First-principles data

orthorhombic VSnS₄ (space group Cmmm) (at 2 GPa) was studied in DFT (PBEsol), where its magnetic moment per atom equals 0.17 μ_B/atom. Within DFT-LDA, trigonal RuSbBr₆ (space group P3̄1m) (in the RuIrBr₆ lattice) (remark: doubtful: the smearing may have much effect on the result) is found to have a magnetic moment per atom of 0.00 μ_B/atom. Within PBE+U, rhombohedral Li₄Co₃WO₈ (space group R3̄m) is found to have a magnetic moment per atom of 0.56 μ_B/atom. Re2S3Se (space group P3m1) was studied in DFT-LDA, where its magnetic moment per atom equals 0.00 μ_B/atom. Within DFT (PBEsol), MnPd3B2C2 (space group P-6m2) is found to have a magnetic moment per atom of 0.21 μ_B/atom. As measured, Fe0.5Ni0.5 (alloy, Fm-3m) has a saturation moment per atom of 1.69 μB (experimental value quoted from Swartzendruber et al.). Within DFT (PBE), tetrataenite (NiFe) is found to have a magnetic moment per atom of 1.64 μ_B/atom. trigonal TiVI₆ (space group P3̄1m) was studied in DFT (PBE), where its magnetic moment per atom equals 0.31 μ_B/atom. In the lab, EuTiO3 (perovskite, slightly tetragonal at low temperature, I4/mcm) shows a saturation moment per atom of 1.346 μB (powder, SQUID magnetometry). cubic EuTiO₃ (space group Pm3̄m) was studied in r2SCAN+rVV10, where its magnetic moment per atom equals 1.39 μ_B/atom.